crystal, space group, case, theory, remark, result, lab value
rhombohedral V9O8Cl2, R-3m, -, r2SCAN+rVV10, -, crystallographic density D_x 5.16 g cm⁻³; E_coh 5.82 eV per atom, -
monoclinic Na2MnSnTe4, C2, -, r2SCAN+rVV10, -, modulus of rigidity 10 GPa; Young's modulus 25 GPa, -
monoclinic SiH2F2·H2O, Cc, -, r2SCAN+D4, -, V/N 10 Å³ per atom, -
orthorhombic V2RhB2, Cmmm, -, r2SCAN meta-GGA, -, modulus of rigidity 162 GPa; Young's modulus 405 GPa, -
tetragonal MgAs2O6, I-42m, -, "the learned potential PET-MAD, at its own relaxed structure and not DFT's", -, volume V after geometry optimisation with a machine-learned force field 21.30 Å³ per atom; MLIP formation energy (MLIP-relaxed structures) -1.643 eV per atom; energy relative to competing phases from a machine-learning potential at its own optimized geometries 127 meV atom⁻¹, -
LaEu2F7, Imm2, -, r2SCAN meta-GGA, the magnetic order is undecided, maximum local magnetic moment 6.78 μB; volume magnetization μ_0M 1.11 T; energy gain of the FM state over the most stable alternative spin configuration 0.0 meV per magnetic atom, -
monoclinic Tl2CO3, C2/m, -, r2SCAN meta-GGA, -, net spin moment 0.0 μ_B/atom, -
orthorhombic Cs3LiPt2Se4, Immm, -, vdW-DF-cx, -, calculated energy band gap 0.8 eV, -
K2NaTiF6, Fm-3m, -, DFT (PBE), -, crystallographic density D_x 2.82 g cm⁻³; energy relative to competing phases -22 meV atom⁻¹; E_coh 4.56 eV per atom, -
cubic CsKCoF6, F-43m, -, HSE06 hybrid DFT, -, calculated minimum vertical gap between the valence and conduction bands 3.87 eV, -
cubic Hf4OsCu3, Im-3m, -, DFT (PBE), -, formation energy -0.3 eV per atom, -
tetragonal VRuAs, P4/nmm, -, r2SCAN meta-GGA, -, V/N 15 Å³ per atom, -
cubic KCo2F6, F-43m, -, HSE06 hybrid DFT, -, maximum local magnetic moment 3.19 μB; volume magnetization μ_0M 0.00 T, -
monoclinic AcSI, P21/c, -, HSE06 hybrid DFT, -, calculated minimum vertical gap between the valence and conduction bands 3.88 eV, -
orthorhombic LaYS4, Aea2, -, r2SCAN+rVV10, -, net spin moment 0.0 μ_B/atom, -
triclinic La5NiGa4, P-1, -, r2SCAN meta-GGA, -, calculated energy band gap 0.0 eV, -
trigonal K3Nb3O6(BO3)2, P31m, -, DFT (PBE), -, V/N 14 Å³ per atom, volume = 13.16 Å³/atom (diffraction)
orthorhombic CrSbO4, Cmmm, -, r2SCAN+U, -, modulus of rigidity 119 GPa; Young's modulus 304 GPa, -
TlNbSe3, P63mc, -, r2SCAN+rVV10, -, V/N 27 Å³ per atom, -
YB3O6, Ibam, -, r2SCAN meta-GGA, -, net spin moment 0.0 μ_B/atom, -
rhombohedral Rb2NaAu3As2, R3m, -, r2SCAN+rVV10, -, formation energy -0.5 eV per atom, -
monoclinic Pb2VMoO6, P21/c, -, r2SCAN+U, -, maximum local magnetic moment 1.02 μB; volume magnetization μ_0M 0.00 T; energy gain of the FM state over the most stable alternative spin configuration -46 meV per magnetic atom, -
tetragonal BiCu2O4, I41/a, -, DFT (PBE), -, formation energy -0.8 eV per atom, -
orthorhombic Tl2PtS2, Pbam, -, r2SCAN+rVV10, -, crystallographic density D_x 9.38 g cm⁻³; E_coh 3.85 eV per atom, -
tetragonal Ta2NbAu(001) slab, P42/mmc, -, r2SCAN meta-GGA, -, specific surface energy 2.5 J/m^2, -
cubic TeBr4, I-43m, -, r2SCAN+D4, -, net spin moment 0.0 μ_B/atom, -
trigonal HSi2O3Cl, P3, -, r2SCAN+rVV10, -, formation energy -2.2 eV per atom, -
trigonal Bi2Ge2Te5, P3m1, -, r2SCAN meta-GGA, -, net spin moment 0.0 μ_B/atom, -
tetragonal CoV4Te4, I4/m, -, DFT (PBEsol), -, V/N 19 Å³ per atom, -
orthorhombic YCoB2, Pnma, treated as non-magnetic, r2SCAN meta-GGA, -, modulus of rigidity 108 GPa; Young's modulus 267 GPa, -
rhombohedral perovskite HgTiO3, R-3c, -, r2SCAN meta-GGA, -, V/N 11 Å³ per atom, -
RbYbPt5, P4/mmm, -, r2SCAN meta-GGA, -, formation energy -0.4 eV per atom, -